First-principles data

At the optB86b-vdW level, a sheet of WSnS4 in Pmmn (1 layer) shows a theoretical band gap of 0.00 eV.
According to HSE, BaGe2 in P4332 has a theoretical band gap of 0.47 eV. Experiment gives BaGe2 (orthorhombic, Pnma) a band gap of 1.0 eV.
At the HSE level, distrontium iridium tetroxide (Sr2IrO4) in I4/mmm, no. 139 shows a theoretical band gap of 0.00 eV. In the lab, Sr2IrO4 (I41/acd) shows a band gap of 0.62 eV (approximate value).
According to HSE, a (010)-oriented surface of lithium peroxide (LiO) in Pnma, no. 62 (9.8 Å thick) has a theoretical band gap of 4.29 eV. In the lab, bulk LiO (P63/mmc) shows an optical gap of 3.0 eV (powder, 295 K, UV/Vis diffuse reflectance).
According to optB88-vdW, Ti4SiBi2 in I4/mcm, no. 140 has a theoretical band gap of 0.00 eV.
According to GGA-PBEsol, a (100)-oriented slab of Rh2YB2C (ca. 8 Å thick, outermost rhodium exchanged for palladium) has a theoretical band gap of 0.00 eV.
At the AM05 level, the (100) surface of Pt4Ni3Sn in I4/mmm (5.8 Å film) shows a theoretical band gap of 0.00 eV.
At the HSE level, a (11-20)-oriented surface of ordered In0.5Al0.5Sb0.5As0.5 in P3m1, no. 156 (13.0 Å thick) shows a theoretical band gap of 1.40 eV.
At the HSE level, the (11-20) surface of Na2SrO2 in P-3m1 (9.4 Å film) shows a theoretical band gap of 2.95 eV.
At the HSE12s level, PdSr2Ba in Cmcm, no. 63 shows a theoretical band gap of 0.00 eV.
At the TM level, a (001)-oriented slab of Sc3GeS2 (approx. thickness: 11 Å, orientation: {110} (parent cubic basis)) shows a theoretical band gap of 0.00 eV.
According to HSE, a (010)-oriented surface of AgPtLa2Mg4 in Amm2, no. 38 (8.8 Å thick) has a theoretical band gap of 0.00 eV.
According to GGA-PBEsol, Ba2Sr2IrS6 in R32 has a theoretical band gap of 0.00 eV.
According to r²SCAN, a (100)-oriented surface of FeLaBaO4 in I4mm, no. 107 (3.8 Å thick) has a theoretical band gap of 1.78 eV.
According to r²SCAN, the (100) surface of BiAs3Se6 in P21/m (21.9 Å film) has a theoretical band gap of 0.50 eV.
According to HSE06@PBE, a (111)-oriented surface of cubic magnesium germanide (7.4 Å thick) has a theoretical band gap of 1.16 eV. As measured, bulk Mg2Ge (Fm-3m) has a band gap of 0.53 eV (300 K, indirect).
At the HSE level, a (100)-oriented slab of Al2GaV5 (t_film ≈ 9 Å, surface ∥ parent {110}_tet, Mg replacing the outermost Al) shows a theoretical band gap of 0.00 eV.
According to r²SCAN, Al5Co2Ta in P2/m, no. 10 has a theoretical band gap of 0.00 eV.
At the vdW-DF3-opt2 level, AuLa2LiO2Se2 in P-4m2, no. 115 shows a theoretical band gap of 1.16 eV.
At the HISS level, Cu2GeS3 in Cmc21 shows a theoretical band gap of 2.17 eV. When Cu2GeS3 (Cc) is measured, the band gap is 1.59 eV (exciton photoluminescence).
According to r²SCAN, ZnAgCuGeSe4 in C2, no. 5 (remark: doubtful: the gap is so narrow that the bands may be crossed or inverted) has a theoretical band gap of 0.03 eV.
According to DFT-LDA, the (0001) surface of Pt3Pd in P63/mmc (7.0 Å film) has a theoretical band gap of 0.00 eV.
At the HSE level, a (100)-oriented surface of ordered Mg0.2Hg0.8Se in I-4m2, no. 119 (4.3 Å thick) shows a theoretical band gap of 2.06 eV.
According to HSEsol, In4LaSr2Ba in I4/mmm, no. 139 has a theoretical band gap of 0.00 eV.